Computed values

cadmium(II) iodide, sheet; DFT-PBE; electron band mass: 0.49 mₑ
Ba₂ScVN₄ [P4mm, #99]; PET-OMAD-S (machine-learned potential); lowest optical phonon frequency at Γ (imaginary shown as negative): 93.64 cm⁻¹
AuScTe₂ [P4/mmm, #123]; PET-MAD-S 1.6 (machine-learned potential); highest Gamma-point phonon wavenumber of the calculated cell: 124.9 cm⁻¹
alpha-tricadmium tellurate, +2% biaxial strain parallel to (001); DFT-PBE; calculated energy band gap: 0.54 eV
Ge₂ScGaTe₅ [P3m1, #156]; rev-vdW-DF2; atomic volume: 28.0 Å³ per atom
W₂Si₃C₅ [R3m, #160], uniaxial [0001] strain of +2%; DFT-PBEsol; mean density of states in a window of roughly ±0.2 eV centred on E_F: 0.268 states/eV per atom; total energy per atom referenced to zero strain: 6.156 meV/atom; tension-positive uniaxial stress: 8.735 GPa
Sc₂InN₃ [P3̄m1, #164], sheared by +3.6% between the [0001] and [11̄00] axes; DFT-PBE; avg. NN distance r_NN: 2.245 angstrom; shortest bond length from N to its first coordination sphere: 2.220 angstrom; largest N–ligand distance in the first coordination shell: 2.365 angstrom
BaPbZr₂O₆ [Pmm2, #25], uniaxial [100] strain of -1.2%; PET-OMat-S (machine-learned potential); atomic volume: 15.1 Å³ per atom
beta-diantimony trioxide, under biaxial strain of +4.5% in the (001) plane, other dimensions fixed; DFT-PBEsol; calculated energy band gap: 2.26 eV [expt.: unstrained Sb2O3 (orthorhombic, Pccn): optical gap = 3.3 eV]
Pt₃Cd₃Sn₂ [Pm, #6]; DFT-PBEsol; formation energy: -0.29 eV per atom
SrCaVO4 [I4mm], -2.4% uniaxial strain along [001], other dimensions held; DFT-PBEsol; mean density of states in a window of roughly ±0.2 eV centred on E_F: 0.341 states/eV per atom; spin polarisation of the electronic states near the Fermi level: 80.05 %; maximum site-projected spin moment: 0.504 Bohr magnetons; tension-positive uniaxial stress: -6.486 GPa
Ta₃MoO₆ [R3, #146]; DFT-PBEsol; lattice parameter a: 4.825 angstrom; c-axis length: 16.57 angstrom; density ρ: 10.95 g/cc; avg. NN distance r_NN: 2.088 angstrom; shortest bond length from Mo to its first coordination sphere: 2.113 angstrom; largest Mo–ligand distance in the first coordination shell: 2.147 angstrom
Ti₃MoAl₈ [Imm2, #44], under biaxial strain of +3% in the (001) plane, other dimensions fixed; EAM (force field); total energy per atom referenced to zero strain: 8.331 meV/atom; mean in-plane stress σ_∥ (positive = tensile): 2.446 GPa
Fe2CoPd [P4/mmm]; vdW-DF-cx; mean density of states in a window of roughly ±0.2 eV centred on E_F: 0.762 states/eV per atom; average Fermi velocity: 3.242 10⁵ m/s; spin polarisation of the electronic states near the Fermi level: -61.16 %; maximum site-projected spin moment: 2.846 Bohr magnetons
HfGeO4 [P4/nbm]; SevenNet-0 (machine-learned potential); atomic volume: 10.4 Å³ per atom [expt.: HfGeO4 (I41/a): volume = 10.34 Å³/atom (diffraction)]
1T-HfS2 [P-3m1], -1.5% biaxial strain in the (0001) plane; GW (G0W0 from PBE); calculated energy band gap: 1.68 eV [expt.: unstrained HfS2 (P-3m1): band gap = 1.96 eV (indirect)]
NaInF₄ [R3̄m, #166]; HSE06@PBE; calculated energy band gap: 6.64 eV
CaMgAsI [Pmm2, #25]; DFT (LDA); electron band mass: 0.20 mₑ
wurtzite boron monophosphide [P6₃mc, #186]; SCAN (remark: without LO-TO splitting); highest Γ-point phonon frequency: 822 cm⁻¹ [expt.: BP (zinc blende, F-43m): highest zone-centre phonon = 794 cm⁻¹ (300 K, Raman scattering)]
half-Heusler ScPtSb; rSCAN; atomic volume: 21.4 Å³ per atom
Ga2AlPAs2 [P3m1], -1.5% biaxial strain in the (11-20) plane; DFT-r2SCAN (remark: without LO-TO splitting); highest Γ-point phonon frequency: 430 cm⁻¹
ordered W₀.₃₇₅Mo₀.₆₂₅N [P3m1, #156], uniaxial [0001] strain of +1.6%; DFT-PBEsol; atomic volume: 10.0 Å³ per atom
Fe₂Ni₅ [R3̄m, #166], +1.5% biaxial strain parallel to (112̄0); DFT-r2SCAN; magnetization M: 1.30 μ_B/atom
EuGeN₂ [P3m1, #156], under biaxial strain of +2% in the (0001) plane, other dimensions fixed; DFT-PBEsol; mean density of states in a window of roughly ±0.2 eV centred on E_F: 0.941 states/eV per atom; average Fermi velocity: 0.917 10⁵ m/s; spin polarisation of the electronic states near the Fermi level: 87.95 %; maximum site-projected spin moment: 6.370 Bohr magnetons; total energy per atom referenced to zero strain: 6.264 meV/atom; mean in-plane stress σ_∥ (positive = tensile): 3.243 GPa